Task: estimate the DFT-HSE06 result for orthorhombic LaAs3O9 (Cmcm).
Answer: calculated direct band gap 2.95 eV and calculated band gap with SOC 2.95 eV

Task: estimate the DFT-HSE06 result for α-quartz SiO2 (P3221).
Answer: calculated direct band gap 8.08 eV and calculated band gap with SOC 7.78 eV
Measurements on it find a band gap of 8.9 eV (α-quartz). Measurements on SiO2 (P42/mnm) find an optical gap of 8.75 eV (single crystal, 290 K, optical absorption threshold).

Task: estimate the r²SCAN+rVV10 result for trigonal Sn2SrCs3Cl9 (P-3m1).
Answer: calculated direct band gap 2.61 eV and calculated band gap with SOC 2.41 eV

Q: What does DFT-HSE06 give for monoclinic C14H10N2Se (C2/c)?
A: The calculated direct band gap is 3.62 eV and the calculated band gap with SOC is 3.57 eV.